According to r2SCAN meta-GGA, BeB2CN4 in I-4 has a mean atomic volume of 6 Å^3/atom.
At the r2SCAN meta-GGA level, TaWB2 in Pmc21 shows a mean atomic volume of 11 Å^3/atom.
At the r2SCAN meta-GGA level, AgS2Tl in I-42d shows a mean atomic volume of 26 Å^3/atom.
According to r2SCAN meta-GGA, CdZnSeS in R3m has a mean atomic volume of 24 Å^3/atom.
At the r2SCAN meta-GGA level, Ca2Cu2LuSSi2 in R-3m shows a mean atomic volume of 20 Å^3/atom.
According to r2SCAN meta-GGA, ReSi12Ti3W2 in P2 has a mean atomic volume of 13 Å^3/atom.
At the r2SCAN meta-GGA level, BePd2 in R-3m shows a mean atomic volume of 13 Å^3/atom.
At the r2SCAN meta-GGA level, RbBiF4 in Pnma shows a mean atomic volume of 16 Å^3/atom.
At the r2SCAN+rVV10 level, Na2TiTeSe2 in C2/m shows a mean atomic volume of 24 Å^3/atom.
According to r2SCAN meta-GGA, HgMg2Te3 in P31 has a mean atomic volume of 34 Å^3/atom.
According to r2SCAN meta-GGA, La4Nb4W5O27 in P4/mmm has a mean atomic volume of 14 Å^3/atom.
According to r2SCAN+rVV10, BiIn2K2Sb in C2/m has a mean atomic volume of 33 Å^3/atom.
According to r2SCAN meta-GGA, RbTlO2 in I-42d has a mean atomic volume of 20 Å^3/atom.
According to vdW-DF-cx, Pt3Se4 in R-3m has a mean atomic volume of 20 Å^3/atom.
According to HSE06 hybrid DFT, AsGa2HfIr3Li2Ta2 in Imm2 has a mean atomic volume of 16 Å^3/atom.
According to r2SCAN+rVV10, MgMnS2 in Pmn21 has a mean atomic volume of 23 Å^3/atom.
At the r2SCAN meta-GGA level, Ga3AlP4 in I-42m shows a mean atomic volume of 20 Å^3/atom.
At the r2SCAN+rVV10 level, nitrogen(III) fluoride in P63 shows a mean atomic volume of 14 Å^3/atom.
According to r2SCAN+rVV10, ClLa4Ru2 in R-3m has a mean atomic volume of 29 Å^3/atom.
According to r2SCAN meta-GGA, O3Pt2Zn in I-4m2 has a mean atomic volume of 13 Å^3/atom.
According to r2SCAN meta-GGA, Nb3Ti in Fm-3m has a mean atomic volume of 18 Å^3/atom.
According to r2SCAN meta-GGA, In7O12Sn in R-3 has a mean atomic volume of 13 Å^3/atom.
At the r2SCAN meta-GGA level, OsPtW6 in Pm-3 shows a mean atomic volume of 16 Å^3/atom.
At the r2SCAN meta-GGA level, ErMg2S3 in P-3m1 shows a mean atomic volume of 19 Å^3/atom.
At the r2SCAN+rVV10 level, K4Sr28Pb11Bi28 in P23 shows a mean atomic volume of 39 Å^3/atom.
According to r2SCAN meta-GGA, NbO12Pb2TaTl2Zr2 in Pm has a mean atomic volume of 14 Å^3/atom.
At the r2SCAN+rVV10 level, Ti3AsSe2 in P-6m2 shows a mean atomic volume of 17 Å^3/atom.
According to DFT (PBEsol), tistarite (titanium sesquioxide) has a mean atomic volume of 10 Å^3/atom. Experimentally, Ti2O3 (R-3c) has a volume of 10.44 Å³/atom (diffraction).
At the HSE06+D3 level, AgBeCuSnTe4 in I-4 shows a mean atomic volume of 27 Å^3/atom.
According to r2SCAN meta-GGA, C2HfZr2 in R-3m has a mean atomic volume of 15 Å^3/atom.
At the r2SCAN+rVV10 level, NaInSb4 in C2/c shows a mean atomic volume of 33 Å^3/atom.
According to HSE06 hybrid DFT, Cd2Ga2KRb4Se8Tl in Pc has a mean atomic volume of 33 Å^3/atom.